- Al$_5$P$_3$As$_2$ (R3m), (11$\bar{2}$0) facet, film thickness 5.9 Å: GGA-PBE electron affinity 5.09 eV
- HfSnO$_4$ (Cmmm), (1 0 0) facet, film thickness 13.7 Å: GGA-PBE electron affinity 6.08 eV
- HfSSe (P2$_1$/m), two-dimensional (2D) nanosheet, layer count 1: HSE06@PBE electron affinity 4.67 eV
- příbramite (copper antimony diselenide), (0 1 0) facet, film thickness 10.1 Å: GGA-PBE electron affinity 4.40 eV [expt.: CuSbSe2 (Pnma): electron affinity 3.84 eV (hydrazine solution-processed film, from valence band edge plus gap)]
- thorite (thorium silicate), (1 0 0) facet, film thickness 10.7 Å: r²SCAN electron affinity 2.22 eV
- magnesium silicon nitride (MgSiN$_2$) (P3m1), (11$\bar{2}$0) facet, film thickness 9.3 Å: HSE06@PBE electron affinity 2.66 eV
- Cs$_2$LiCl$_3$ (Cmcm), (1 1 0) facet, film thickness 12.6 Å: GGA-PBE electron affinity 1.23 eV
- CaMgTe2 (P3m1), (11-20) surface, 4.7 Å film: LAK electron affinity 2.76 eV
- Sc$_2$Ge$_2$S$_5$ (P$\bar{3}$m1), two-dimensional (2D) nanosheet, layer count 1: LDA electron affinity 5.20 eV
- MgCdZn$_2$O$_4$ (Cm), (0 1 0) facet, film thickness 5.1 Å: HSE06@PBE electron affinity 4.10 eV
- rocksalt calcium selenide, (0 0 1) facet, film thickness 14.7 Å: LDA electron affinity 3.00 eV [expt.: CaSe (Fm-3m): electron affinity 2.32 eV (temperature dependence of conductivity and thermionic emission)]
- Hf$_2$Se$_3$S (Cm), two-dimensional (2D) nanosheet, 3-layer slab: PBE0@PBE electron affinity 4.50 eV
- Pb$_3$Br$_4$Cl$_2$, two-dimensional (2D) nanosheet: GGA-PBEsol electron affinity 4.47 eV
- AlBN2, (11-20) film, about 8 Å thick ({110} on the underlying cubic axes), with Sb for the outermost Al: GGA-PBE electron affinity 2.56 eV
- Pb$_2$SnSe$_2$Te (Imm2), (1 0 0) facet, film thickness 4.4 Å: GGA-PBEsol electron affinity 3.61 eV
- InGaSeTe (Cm), sheet, 3 layers: HSE06@PBE (remark: doubtful) electron affinity 4.12 eV
- In$_4$Te$_2$SeS (Cm), two-dimensional (2D) nanosheet, 2-layer slab: r2SCAN+D3(BJ) (remark: doubtful) electron affinity 4.19 eV
- TiSTe, neutral Te-on-Ti antisite in a sheet, under +3% of biaxial strain in its plane, 36-atom cell: AM05 (remark: doubtful) electron affinity 4.77 eV
- rocksalt silver chloride, (0 0 1) facet, film thickness 5.4 Å: HSE03 electron affinity 3.91 eV [expt.: AgCl (Fm-3m): electron affinity 3 eV]
- tin disulfide (SnS$_2$) (I$\bar{4}$2d), (1 1 0) facet, film thickness 9.5 Å: LDA electron affinity 5.14 eV [expt.: SnS2 (P-3m1): electron affinity 4.16 eV (single crystal, 300 K, slight surface contamination, possible band bending, XPS and IPES)]
- indium(I) bromide (InBr) (Cmcm), two-dimensional (2D) nanosheet, 3-layer slab: LDA electron affinity 3.53 eV
- InGaO$_3$ (R$\bar{3}$), (0001) facet, film thickness 4.7 Å: HSE06@PBE electron affinity 3.67 eV
- Na3ClI2 (P-3m1), (11-20) surface, 4.4 Å film: GGA-PBE electron affinity 2.31 eV
- GaAl$_3$PSb$_3$ (Cm), (0 1 0) facet, film thickness 10.6 Å: HSE electron affinity 4.21 eV